| crystal | symmetry | system | theory | result | experiment |
|---|---|---|---|---|---|
| Cu2Au | Cmmm | - | DFT-r2SCAN | rms Fermi velocity 10.69 10⁵ m/s; plasma frequency ωp along a 7.61 eV; unscreened plasma frequency along b 8.19 eV; plasma frequency ωp along c 7.54 eV | - |
| ZrW2O8 | C2/c | - | vdW-DF3-opt2 | mass density 7.02 g cm⁻³; energy above the lowest-energy combination of other phases 71 meV atom⁻¹ | ZrW2O8 (cubic, P213): density 5210 kg/m³, or 5.21 g/cm³ |
| SrNiIn4 | Cmcm | - | DFT-r2SCAN | transport spin polarization (negative if minority spins dominate) 0.00 %; lowest intraband plasma frequency over all polarization directions 3.94 eV; largest principal plasma frequency 5.89 eV; ρλ product 16.6 10⁻¹⁶ Ω m²; best-axis ρλ product 12.1 10⁻¹⁶ Ω m²; resistivity–mean free path product along the least favorable axis 24.0 10⁻¹⁶ Ω m² | - |
| wurtzite InP | - | - | G0W0 with spin-orbit coupling | computed band gap 1.50 eV | InP (P63mc): band gap 1.42 eV (nanostructure, 300 K, photoluminescence) |
| BiCoRh2O5 | Cmcm | - | Meep, on r2SCAN+U | extinction ratio of the wire grid at 365 nm 16.3 dB; wire-grid polarizer transmittance at 365 nm 70 % | - |
| LaSm2Th4N7 | P63/mmc | (0001) surface | DFT-r2SCAN | electron work function 3.68 eV | - |
| BeTe | R3m | - | DFT-r2SCAN | computed minimum vertical gap between the valence and conduction bands 3.29 eV | BeTe (zinc blende, F-43m): smallest direct gap 4.1 eV (300 K, optical reflection) |
| Mo3Fe2GaN | Fd-3m | - | DFT-r2SCAN | cell volume per atom 12.5 Å3/atom | - |
| Fe2Pt3 | Fdd2 | - | DFT-r2SCAN | total magnetic moment per atom 1.54 μB/atom | - |
| Ti3WN4 | Pm-3m | - | DFT-r2SCAN | bulk modulus B 322 GPa | - |
| Li2AuTaTe4 | C2/m | - | DFT-r2SCAN | formation energy from the elements -0.43 eV atom⁻¹ | - |
| CuBe3GaO5 | R3m | - | DFT-r2SCAN | ε(0) 8.9 | - |
| Cu4ZnTa2SbO12 | P1 | - | r2SCAN+U | mass density 7.61 g cm⁻³ | - |
| rutile RuO2 | - | (100) facet | DFT-r2SCAN | surface energy σ 1.73 J/m2 | - |
| MgZn2As2 | P-3m1 | temperature: 300, bands: hse06, carriers: electrons, doping: 19 | strained cells' stresses (r2SCAN) | longitudinal elastic modulus (AMSET input) 118 GPa | - |
| HfZr | P-6m2 | (11-20) surface | DFT-r2SCAN | electron work function 3.08 eV | - |